Q: What does r2SCAN+rVV10 give for a 2D form of ordered Hf$_{0.5}$Ti$_{0.5}$S$_2$ in C2/m, no. 12 (N = 2 layers)?
A: The calculated direct gap E$_g$,dir is 0.655 eV.

Q: What does HSE06 hybrid DFT give for OsRb$_2$O$_4$ in I$\bar{4}$2m, no. 121?
A: The calculated direct gap E$_g$,dir is 2.720 eV.

Q: What does HSE03 give for GaIrFeHf in F$\bar{4}$3m, no. 216?
A: The calculated direct gap E$_g$,dir is 0.960 eV.

Q: What does HSE06 hybrid DFT give for the Si$_2$CGe (100) surface in Fmm2, no. 42 (7.0 Å thick film)?
A: The calculated direct gap E$_g$,dir is 1.316 eV.

Task: estimate the BEEF-vdW result for the Tl$_3$SeF (010) surface in P2$_1$/m, no. 11 (4.2 Å thick film).
Answer: calculated direct gap E$_g$,dir 1.817 eV

Task: estimate the evGW0@r2SCAN result for the LiI (110) surface in Fm$\bar{3}$m, no. 225 (4.2 Å thick film) (remark: doubtful).
Answer: calculated direct gap E$_g$,dir 7.194 eV
In experiments on bulk LiI (Fm-3m), the band gap is 5.9 eV.

Q: What does DFT (PBEsol) give for the CuCaAs (11$\bar{2}$0) surface in P$\bar{6}$m2, no. 187 (4.1 Å thick film)?
A: The calculated direct gap E$_g$,dir is 0.191 eV.

Task: estimate the HISS result for Ga$_2$In$_2$STe$_5$ in Cm, no. 8.
Answer: calculated direct gap E$_g$,dir 1.016 eV

Task: estimate the r2SCAN meta-GGA result for the perovskite SnCdO$_3$ (100) surface (5.6 Å thick film).
Answer: calculated direct gap E$_g$,dir 1.550 eV
When bulk SnCdO3 (Pnma) is measured, the optical gap is 3.0 eV (at an unstated temperature).

Q: What does HSE06 hybrid DFT give for the CdMg$_2$S$_2$Se (100) surface in Cmc2$_1$, no. 36 (6.2 Å thick film)?
A: The calculated direct gap E$_g$,dir is 3.658 eV.

Q: What does HISS give for the TiCaN$_2$ (100) surface in Pmmn, no. 59 (3.6 Å thick film)?
A: The calculated direct gap E$_g$,dir is 3.595 eV.

Task: estimate the DFT-LDA result for a 2D form of NiS$_2$ in P2$_1$/c, no. 14 (N = 2 layers).
Answer: calculated direct gap E$_g$,dir 0.696 eV

Task: estimate the HISS+SOC result for the (010) surface of CdZn3Te4 in Cm (10.9 Å film).
Answer: calculated direct gap E$_g$,dir 2.533 eV

Q: What does HSE06 hybrid DFT give for the Zn$_2$SiO$_4$ (101) surface in I$\bar{4}$2m, no. 121 (8.1 Å thick film)?
A: The calculated direct gap E$_g$,dir is 4.791 eV.
Measurements on bulk Zn2SiO4 (willemite, R-3) find a band gap of 5.4 eV.

Task: estimate the sX-LDA result for MgHgS2 in Cm.
Answer: calculated direct gap E$_g$,dir 1.716 eV

Task: estimate the DFT-LDA result for Li$_2$KSbSe$_4$ in I$\bar{4}$2m, no. 121.
Answer: calculated direct gap E$_g$,dir 1.389 eV